Calculated properties

SmAcBe2O5 [P21/c] was studied in HSE06 (remark: 4f levels left out), where its calculated band gap equals 5.93 eV.
Within r²SCAN, orthorhombic Ta3V5N10 [Cmcm] is found to have a calculated band gap of 0.00 eV.
tetragonal LiCuO2 [I41/amd] was studied in HSE06, where its calculated band gap equals 1.87 eV.
monoclinic Tl2SrSb4Si4O20 [Pc] was studied in r²SCAN+rVV10, where its calculated band gap equals 3.75 eV.
Within DD-RSH-CAM, wurtzite-derived BeSiN2 is found to have a calculated band gap of 7.51 eV.
rhombohedral B8AsP [R3m] was studied in r²SCAN+rVV10, where its calculated band gap equals 1.57 eV.
Within HSE06 with spin-orbit coupling, monoclinic Li3Ti4NiPt3In3Sn [Cm] is found to have a calculated band gap of 0.96 eV.
trigonal BaMg2Bi2 [P-3m1] was studied in r²SCAN, where its calculated band gap equals 1.07 eV.
Within HSE06, Ca6PbN2Se [Fm-3m] is found to have a calculated band gap of 0.93 eV.
Within r²SCANh, BaPbTi2O6 [R3m] is found to have a calculated band gap of 3.59 eV.
Within DD-r²SCANH with spin-orbit coupling, rhombohedral GaSiTe [R-3m] is found to have a calculated band gap of 1.20 eV.
trigonal Li3BaYCd2Sb4 [P3m1] was studied in r²SCAN, where its calculated band gap equals 0.38 eV.
D8m Mo5Si3 was studied in r²SCAN, where its calculated band gap equals 0.00 eV. Experiment gives it a band gap of 0 eV (metallic, no gap).
Within HSE06, tetragonal MgAl2Se4 [I-42m] is found to have a calculated band gap of 3.12 eV.
trigonal PbNb2O6 [P-3] was studied in HSE06, where its calculated band gap equals 3.75 eV.
monoclinic Ba3TeO6 [P21/c] was studied in r²SCAN, where its calculated band gap equals 4.11 eV.
MoAs2Te2 [P3m1] was studied in r²SCAN, where its calculated band gap equals 0.95 eV.
Within r²SCAN+rVV10, rhombohedral ordered Cs0.5K0.5I [R-3m] is found to have a calculated band gap of 4.43 eV.
Within HSE06, cubic Ba2AuBi [Fm-3m] is found to have a calculated band gap of 0.75 eV.
tetragonal TiSnO3 was studied in DD-RSH-CAM with spin-orbit coupling, where its calculated band gap equals 2.76 eV. When TiSnO3 (R-3) is measured, the band gap is 1.82 eV (powder, diffuse reflectance).
orthorhombic BeGeP2 [Pna21] was studied in r²SCAN, where its calculated band gap equals 1.03 eV.
Within r²SCAN+rVV10, Ge5AsTe4 [I4/mmm] is found to have a calculated band gap of 0.00 eV.
Within HSE06, hexagonal CuAl4O8H3 [P-6m2] is found to have a calculated band gap of 4.09 eV.
rhombohedral Pb3W2O9 [R-3c] was studied in r²SCANh, where its calculated band gap equals 4.19 eV.
tetragonal GaGe2Si4As [I-42m] was studied in HSE06, where its calculated band gap equals 1.00 eV.
Within DD-RSH-CAM with spin-orbit coupling, perovskite KTaO3 is found to have a calculated band gap of 4.44 eV. Measurements on it find a band gap of 3.5 eV (n-type).
Within HSE06, rhombohedral CaHfAs2 [R-3m] is found to have a calculated band gap of 0.00 eV.
orthorhombic SnBrF [P212121] was studied in DD-r²SCANH with spin-orbit coupling, where its calculated band gap equals 4.77 eV.
orthorhombic BeZnP4 [P212121] was studied in r²SCANh, where its calculated band gap equals 1.87 eV.
Within DD-RSH-CAM with spin-orbit coupling, orthorhombic InGeSiP [Pmn21] is found to have a calculated band gap of 1.14 eV.
monoclinic TiSn3O8 [Pc] was studied in G0W0 with spin-orbit coupling, where its calculated band gap equals 3.58 eV.
cubic La3Pd6Ga2 [Im-3m] was studied in r²SCAN, where its calculated band gap equals 0.00 eV.